Calculated properties

r2SCAN meta-GGA predicts that Ga₂STe₂ (Imm2) (biaxial ε_∥ = -1.5%, (100) plane) has an electron effective mass m* of 0.30 m_e.

r2SCAN meta-GGA gives La₆MoO₁₂ (R3̄) (remark: doubtful) an electron effective mass m* of 5.59 m_e.

r2SCAN meta-GGA gives indium gallium zinc oxide (R3m) (biaxial ε_∥ = +1.5%, (112̄0) plane) an electron effective mass m* of 0.22 m_e. Measurements on unstrained InGaZnO4 (R-3m) find an electron mass of 0.2 m_e (Seebeck coefficient against carrier density).

r2SCAN meta-GGA gives Al₆GaP₄As₃ (R3m) an electron effective mass m* of 0.34 m_e.

GGA-PBEsol gives K₂LaNb₅O₁₅ (P4/mbm) an electron effective mass m* of 0.82 m_e.

r2SCAN+D3(BJ) gives GeCl₃F₃Si (C2/m) (P = 2 GPa) an electron effective mass m* of 0.77 m_e.

rev-vdW-DF2 predicts that PbSrNBr (R3m) has an electron effective mass m* of 0.29 m_e.

SCAN+rVV10 gives Mg8SSe7 (P3m1) (-1.5% biaxial strain in the (0001) plane) an electron effective mass m* of 0.22 m_e.

SCAN gives Li₃NbS₂Se₂ (Cmm2) (biaxial ε_∥ = +1.6%, (100) plane) an electron effective mass m* of 1.81 m_e.

GGA-PBEsol gives sodium hydroselenide (P2₁/m) (shear strain of +2.25% between the [001] and [010] directions) an electron effective mass m* of 0.26 m_e.

GGA-PBEsol gives CaTiPb₂O₆ (P4mm) an electron effective mass m* of 0.39 m_e.

GLLB-SC predicts that zinc aluminate spinel (Fd3̄m) (shear strain of +3% between the [001] and [110] directions) has an electron effective mass m* of 0.40 m_e.

GGA-PBEsol predicts that Ba₄AgAuO₆ (Cmcm) (P = 20 GPa) (remark: doubtful: the result may have an error that comes from the set-up or the analysis) has an electron effective mass m* of 0.61 m_e.

vdW-DF-cx gives C₃H₉In (P4₂/n) (P = 1.5 GPa) an electron effective mass m* of 0.84 m_e.

WC predicts that Bi₂CuAgO₄ (P6̄m2) (lattice parameters set to Y₂CuAgO₄ values) (remark: doubtful: the gap is so narrow that the bands may be inverted) has an electron effective mass m* of 0.38 m_e.

DFT-LDA predicts that LiBSe2 (I-42d) (-1.5% uniaxial strain along [001]) has an electron effective mass m* of 0.39 m_e.

HSE06 hybrid DFT predicts that Ge (P43212) has an electron effective mass m* of 0.11 m_e. In experiments on Ge (Fd-3m), the electron mass is 1.64 m_e (heavy electrons (larger of two masses)).

HSE06+D3 predicts that cinnabar-type mercury monoxide (under uniaxial strain of +2% in the [112̄0] direction, other dimensions fixed) has an electron effective mass m* of 1.18 m_e.

r2SCAN+rVV10 predicts that MoH3F3 (R3m) (at 12 GPa) has an electron effective mass m* of 2.69 m_e.

optB86b-vdW gives Au₄CoSn₂S₇ (C2) (remark: not the ground state; doubtful: the result may owe much to the strain of another method's geometry) an electron effective mass m* of 4.61 m_e.

vdW-DF gives BaSrMnO₄ (I4mm) (remark: doubtful) an electron effective mass m* of 0.39 m_e.

BLYP gives RbLiSiF6 (P312) an electron effective mass m* of 0.61 m_e.

MGGAC gives diniobium pentoxide (Pnma) an electron effective mass m* of 1.07 m_e. As measured, Nb2O5 (phase not stated) has an electron mass of 3 m_e (density-of-states).

HSE06 hybrid DFT predicts that Ir₂SbAsS₂ (P2₁) (shear strain of +6.75% between the [100] and [010] directions) (remark: doubtful) has an electron effective mass m* of 0.46 m_e.